Simulation summary

[HSE06, corrected for spin-orbit coupling] marcasite-type ruthenium diantimonide: E_f = -0.43 eV atom⁻¹ [experimental value: formation enthalpy = -50.39 kJ/mol (powder, high-temperature direct synthesis calorimetry)]
[r2SCAN, corrected for spin-orbit coupling] zirconium triiodide in Pmmn: E_f = -1.12 eV atom⁻¹ [experimental value: ZrI3 (phase not stated): formation enthalpy = -397.48 kJ/mol, or -1.0299 eV/atom (298 K)]
[PBE+D3] rock-salt SrO in Fm-3m: E_f = -2.86 eV atom⁻¹ [experimental value: formation enthalpy = -592 kJ/mol (NaCl type, 298 K)]
[revPBE] marcasite-type iron diselenide in Pnnm: E_f = -0.25 eV atom⁻¹ [experimental value: formation enthalpy = -109 kJ/mol, or -0.376 eV per atom (give or take 0.052, at 298 K)]
[GGA-PBE] vanadyl molybdate in P4/n: E_f = -2.15 eV atom⁻¹
[BEEF-vdW, with its ensemble's spread] gaspéite (nickel carbonate): E_f = -1.12 eV atom⁻¹ [experimental value: formation enthalpy = -680 kJ/mol (298 K)]
[GGA-PBE] rock-salt SrS in Fm-3m: E_f = -2.16 eV atom⁻¹ [experimental value: formation enthalpy = -453 kJ/mol]
[optB86b-vdW] B11 AuTi: E_f = -0.46 eV atom⁻¹